Calculated properties

We ran r2SCAN+D3(BJ) on Ni2Se3S [C2/m] and found that its density of states within about 0.4 eV of the Fermi level is 0.445 states/eV per atom.
We ran r²SCAN on Al2Li5 [C2/c] and found that its density of states within about 0.4 eV of the Fermi level is 0.304 states/eV per atom.
When PVO4 [Cmcm] is calculated with GGA-PBEsol, the density of states within about 0.4 eV of the Fermi level is 0.341 states/eV per atom, the spin polarisation near the Fermi level is 99.19 % and the largest spin moment on one atom is 1.779 μB. In the lab, PVO4 (Cmcm) shows an ordered moment of 0.8 μB (for V, 2 K, neutron powder diffraction).
We ran rSCAN on TaO [I-4m2] (on the lattice of VO) and found that its density of states within about 0.4 eV of the Fermi level is 0.790 states/eV per atom.
We ran SCAN on PbAs [C2/m] and found that its density of states within about 0.4 eV of the Fermi level is 0.192 states/eV per atom.
When Si5Ge6C [Pm] (at 3 GPa) is calculated with GFN1-xTB (tight binding), the density of states within about 0.4 eV of the Fermi level is 0.129 states/eV per atom.
We ran r2SCAN+rVV10 on FeMn2Ba3O9 [P3m1] and found that its density of states within about 0.4 eV of the Fermi level is 0.448 states/eV per atom, its spin polarisation near the Fermi level is 33.20 % and its largest spin moment on one atom is 3.543 μB.
We ran vdW-DF-cx on IrIn2 [Fddd] (-2.25% uniaxial strain along [100]) and found that its density of states within about 0.4 eV of the Fermi level is 0.515 states/eV per atom.
We ran LDA on Zr2Hf2S5Te3 [Pm] and found that its density of states within about 0.4 eV of the Fermi level is 0.188 states/eV per atom.
We ran r²SCAN on Al2CuNiIr2 [P4mm] (-3.6% strain along the [110] axis, no transverse cell relaxation) and found that its density of states within about 0.4 eV of the Fermi level is 0.482 states/eV per atom and its uniaxial stress, positive in tension is -16.05 GPa.
We ran OFR2 on PtNbGe [Pnma] and found that its density of states within about 0.4 eV of the Fermi level is 0.590 states/eV per atom.
When NbTaO4 [Pmn2_1] (at 20 GPa) is calculated with r²SCAN, the density of states within about 0.4 eV of the Fermi level is 0.343 states/eV per atom.
When Zr2TiCrS8 [P-3m1] (on the lattice of Zr2TiTaS8) is calculated with HSE, the density of states within about 0.4 eV of the Fermi level is 0.123 states/eV per atom, the spin polarisation near the Fermi level is 54.72 % and the largest spin moment on one atom is 3.060 μB.
When NiFeCu2Zr8 [P422] (under +3.6% shear between [001] and [110]) is calculated with r²SCAN, the density of states within about 0.4 eV of the Fermi level is 1.161 states/eV per atom, the energy relative to the unstrained cell is 1.805 meV/atom and the shear stress is 0.881 GPa.
When Cu2Pd8Fe [C2/m] is calculated with GGA-PBEsol, the density of states within about 0.4 eV of the Fermi level is 1.002 states/eV per atom, the spin polarisation near the Fermi level is -17.29 %, the shear modulus (Hill average) is 64.58 GPa, the Young's modulus (Hill average) is 174.5 GPa, the largest spin moment on one atom is 3.348 μB and the Poisson's ratio (Hill average) is 0.351.
We ran LDA on LiInO [Pmmm] (at 2.5 GPa) and found that its density of states within about 0.4 eV of the Fermi level is 0.171 states/eV per atom.
We ran WC on GaHgC4N4S4 [I-4] and found that its density of states within about 0.4 eV of the Fermi level is 0.194 states/eV per atom.
We ran GGA-PBEsol on Ni2Fe [Pnma] and found that its density of states within about 0.4 eV of the Fermi level is 0.942 states/eV per atom, its spin polarisation near the Fermi level is -54.64 % and its largest spin moment on one atom is 2.674 μB.
We ran optB88-vdW on SnPd2 [Cmc2_1] and found that its density of states within about 0.4 eV of the Fermi level is 0.415 states/eV per atom.
We ran HSE on Pb3SnIn2Fe6 [Imm2] (at 9 GPa) (remark: not the ground state) and found that its density of states within about 0.4 eV of the Fermi level is 0.324 states/eV per atom, its spin polarisation near the Fermi level is -6.23 % and its largest spin moment on one atom is 2.850 μB.
We ran r2SCAN-L on FeMnRb2C6N6 [Fm-3m] and found that its density of states within about 0.4 eV of the Fermi level is 0.257 states/eV per atom, its spin polarisation near the Fermi level is -99.05 % and its largest spin moment on one atom is 0.936 μB.
When Al4Cu3NiTa4 [Amm2] (at 10 GPa) is calculated with r²SCAN, the density of states within about 0.4 eV of the Fermi level is 0.696 states/eV per atom.
We ran v2-sregTM on GaAlNb2Zr2 [P4/nmm] and found that its density of states within about 0.4 eV of the Fermi level is 0.856 states/eV per atom.
We ran rev-vdW-DF2 on MoTaN2 [Pmm2] (33% unlike-species pairs, Pmm2 ordering) and found that its density of states within about 0.4 eV of the Fermi level is 0.400 states/eV per atom.